PdAlGe (F4̄3m) / r²SCAN / calculated density: 6.62 g/cc / crystal binding energy relative to isolated atoms: 4.31 eV per atom / N(EF): 0.354 per eV per atom
NaCaI₃ (R3̄) / r²SCAN / r2SCAN-BTE κl ∥ a at 300 K: 0.58 W/mK / lattice thermal cond. κ_latt ∥ b (T = 300 K, r2SCAN, Boltzmann eq.): 0.58 W/mK / c-axis κ_lat at 300 K from first-principles Boltzmann transport (r²SCAN): 0.53 W/mK / phonon mean free path at which the normalized cumulative κL reaches 0.5 (BTE with r2SCAN, T = 300 K): 15.0 nm / mean κ_lat at 300 K with no phonon–isotope scattering (r2SCAN phonon BTE): 0.57 W/mK / 4ph scattering rate Γ_4ph normalised by the total rate for heat-carrying modes at 300 K (BTE with r2SCAN force constants): 19.0 %
D88 Zr₅Si₃ / isotropic Eliashberg theory in r2SCAN / superconducting critical temperature Tc from the isotropic Eliashberg equations: 0.0 K
IrBe₂Al (Fm3̄m) / PBEsol / incompressibility: 187 GPa
Tl₄TiSnO₆ (P2₁/m) / r2SCAN+U / formation energy ΔEcp relative to the most competing phases: 39 meV/atom
CaAg₆Mg₂Ge₄O₁₂ (C2/m) / r²SCAN / incompressibility: 124 GPa
ordered Ge₀.₉Si₀.₁ (I4̄) / r²SCAN / volume per atom: 22.5 Å^3/atom
AlCrP₂O₂N₄ (P1̄) / r²SCAN / max. atomic moment: 2.37 μB / saturation magnetic polarisation Js: 0.00 T / ferromagnetic stabilization energy relative to the lowest competing magnetic order: -29 meV per magnetic atom
hexagonal lanthanum oxide (P3̄m1) / HSE06 / volume per atom: 16.3 Å^3/atom; vs measured: La2O3 (Ia-3): volume 18.62 Å³/atom (diffraction)
VO₂F (vanadium dioxyfluoride) (Cc) / r²SCAN / calculated energy band gap: 1.86 eV
MoZn₂Ga (P4/mmm) / r²SCAN / calculated density: 8.59 g/cc / formation energy ΔEcp relative to the most competing phases: 86 meV/atom / crystal binding energy relative to isolated atoms: 2.89 eV per atom / N(EF): 0.49 per eV per atom
WSi₁₂As₆ (R3̄) / r²SCAN / incompressibility: 63 GPa